According to r²SCAN, Li2AlBS4 [I-4] has an average volume per atom of 17 Å3/atom.
At the r²SCAN level, CaPaP₂ [#227] shows an average volume per atom of 24 Å3/atom.
At the r2SCAN+D3 level, BiI2Br [Pnma] shows an average volume per atom of 41 Å3/atom.
According to r²SCAN, RbAu [P63/mmc] has an average volume per atom of 37 Å3/atom. In the lab, RbAu (Pm-3m) shows a volume of 34.41 Å³/atom (293 K, diffraction).
At the r2SCAN+U level, NiF [Cmmm] shows an average volume per atom of 11 Å3/atom.
According to r²SCAN, MgSnP2 [I-42d] has an average volume per atom of 25 Å3/atom.
According to GGA-PBEsol, RbPtTl₄Se₂ [#123] has an average volume per atom of 29 Å3/atom.
At the r²SCAN level, Li4TmCuO4 [C2/m] shows an average volume per atom of 10 Å3/atom.
At the r2SCAN+rVV10 level, AgBI₄ [#82] shows an average volume per atom of 35 Å3/atom.
According to HSE, InGaO₃ [#161] has an average volume per atom of 11 Å3/atom. When InGaO3 (P63/mmc) is measured, the volume is 11.42 Å³/atom (diffraction).
According to r²SCAN, MgOsH₈ [#121] has an average volume per atom of 9 Å3/atom.
At the r2SCAN+rVV10 level, CsTaNF₃ [#189] shows an average volume per atom of 18 Å3/atom.